Simulation summary

| Crystal | Space group | Case | Theory | Remark | Result | lab value |
|---|---|---|---|---|---|---|
| NiCu4Ag2Zn | P4/mmm | - | MACE-MPA-0 (machine-learned potential) | - | ΔEf 0.1 eV atom⁻¹ | - |
| InCrS₃ | - | P_{S} (next to 1 Cr and 2 In) in a sheet, 1/12 substitution | HSEsol | - | computed max. energy gap near EF 0.662 eV; net spin magnetic moment per cell 11 Bohr magnetons; maximum atom-resolved spin moment 3.097 Bohr magnetons | - |
| YTaN₂ | R3̄m, #166 | - | optB88-vdW | - | electronic density of states near the Fermi level (within about 0.4 eV) 0.334 states/eV per atom | - |
| BaSrTiNbO₆ | F4̄3m, #216 | Y_{Sr}, 1/4 substitution | PBEsol | - | unit-cell edge length a 7.984 angstrom; relative change in volume per atom 0.013 % | - |
| SrInP | P3m1, #156 | Tl_{In}, 1/9 substitution | r²SCAN | - | substitution energy E_sub 0.3 eV | - |
| LaFe₂Si | R3m, #160 | - | PBEsol | - | elastic stiffness constant C12 72.16 GPa; elastic stiffness constant C13 57.71 GPa; elastic stiffness constant C33 190.9 GPa; elastic stiffness constant C44 34.53 GPa; maximum atom-resolved spin moment 1.081 Bohr magnetons; Poisson's ratio (Hill) 0.293 | - |
| Ti2TaCu6 | P6/mmm | Li substituting for Cu, 16.7% Li | r²SCAN | - | electronic density of states near the Fermi level (within about 0.4 eV) 0.572 states/eV per atom | - |
| Ta₂O₅ | Cmmm, #65 | Sn_{Ta}, 8.33% Sn-doped | vdW-DF2 | - | computed max. energy gap near EF 2.552 eV; computed E_gap (HOMO-LUMO) 0.000 eV | undoped Ta2O5 (phase not stated): band gap 3.85 eV (crystalline) |
| BiGaTeO₆ | P312, #149 | (112̄0) surface plane, slab thickness = 10.4 Å | TM | doubtful: it includes the strain energy of another functional's geometry | surface formation energy 1.2 J/m^2 | - |
| Pt | - | Ir_{Pt}, 1/27 substitution | mBEEF | - | substitution energy E_sub 0.3 eV | - |
| Fr₂WF₆ | Fm3̄m, #225 | Nb_{W}, 1/4 substitution | r²SCAN | - | substitution energy E_sub -4.1 eV | - |
| La2ZnTiO6 | P21/c | - | HSEsol | - | computed max. energy gap near EF 4.714 eV; computed E_gap (HOMO-LUMO) 4.714 eV | band gap 3.9 eV (powder, diffuse reflectance) |
| Sc4BiSe3 | Pmmm | neutral Se interstitial, 32-atom cell, from the pure elements | LDA | doubtful: it includes the strain energy of another functional's geometry | defect formation energy 0.7 eV | - |
| Li₂LaAlO₄ | I4̄2m, #121 | - | HSE12 | - | computed max. energy gap near EF 7.103 eV; computed E_gap (HOMO-LUMO) 7.103 eV | - |
| ScAu₃O₆ | P1̄, #2 | Pb_{Au} (site 2 of 3), 4.76% Pb-doped | HSE06 | doubtful | computed max. energy gap near EF 1.192 eV | - |
| Sr₃In₂P₄ | Pnnm, #58 | (001) surface plane, slab thickness = 4.3 Å | TASK | - | E_vac − E_CBM 1.7 eV | - |
| RbKC₂ | Pnma, #62 | (010) surface plane, slab thickness = 14.3 Å | rev-vdW-DF2 | - | computed direct band gap 2.318 eV | - |
| cotunnite HfO₂ | - | As_{O} (3-fold site), 1/16 substitution | r²SCAN | doubtful | computed max. energy gap near EF 1.106 eV | undoped HfO2 (amorphous): band gap 5.7 eV (electron energy loss spectroscopy) |
| LaPt₄CuGa₂ | R3̄m, #166 | (112̄0) surface plane, slab thickness = 8.5 Å | PBEsol | - | surface formation energy 1.4 J/m^2 | - |
| ZrCrAlC | P-6m2 | (11-20) surface, 7.7 Å film | BLYP | doubtful: it includes the strain energy of another functional's geometry | surface formation energy 1.3 J/m^2 | - |
| Ti₄ZnGeC₂ | P6̄m2, #187 | - | r²SCAN | - | electronic density of states near the Fermi level (within about 0.2 eV) 0.422 states/eV per atom | - |
| Mg2SiO4 | Fd-3m | - | HSE06+BSE | - | lowest direct exciton binding energy 0.624 eV; n_BSE(589 nm) 1.742 | Mg2SiO4 (olivine): refractive index 1.651 (at 589 nm, mean index) |
| Ti₂GaN | P6₃/mmc, #194 | Bi_{Ga}, 1/8 substitution | r²SCAN | - | electronic density of states near the Fermi level (within about 0.4 eV) 0.452 states/eV per atom | - |
| CsCuAs | C2/m, #12 | - | r²SCAN | - | electronic density of states near the Fermi level (within about 0.2 eV) 0.622 states/eV per atom | - |
| HfPd₂Si₂ | I4/mmm, #139 | neutral V_{Hf}, 25-atom host supercell | r²SCAN | - | electronic density of states near the Fermi level (within about 0.4 eV) 0.495 states/eV per atom | - |
| HgTe | C2, #5 | - | PBEsol | - | effective mass of electrons 0.54 m_e | HgTe (zincblende, F-43m): electron mass 0.028 m_e |
| WSi | P4/nmm | (110) surface, 11.2 Å film | r²SCAN | - | computed electronic band gap 0.0 eV | - |
| η-AuSn₄ | Ccce, #68 | (010) surface plane, slab thickness = 11.7 Å | SOGGA | doubtful: it includes the strain energy of another functional's geometry | surface formation energy 0.5 J/m^2 | - |
| BaRuP | P4/nmm, #129 | (100) surface plane, slab thickness = 4.0 Å | r²SCAN | - | average nearest-neighbour interatomic distance 2.553 angstrom; distance between the top and bottom atomic planes of the slab 2.750 angstrom; smallest interatomic separation 2.259 angstrom | - |
| ZrSe2Br2 | P-1 | - | LDA | doubtful | effective mass of electrons 1.88 m_e | - |
| Ru₂CoAl₂ | I4/mmm, #139 | (101) surface plane, slab thickness = 9.0 Å | r²SCAN | - | maximum atom-resolved spin moment 2.299 Bohr magnetons | - |
| W₃Mo | I4/mmm, #139 | - | HSE12s | - | electronic density of states near the Fermi level (within about 0.2 eV) 0.344 states/eV per atom | - |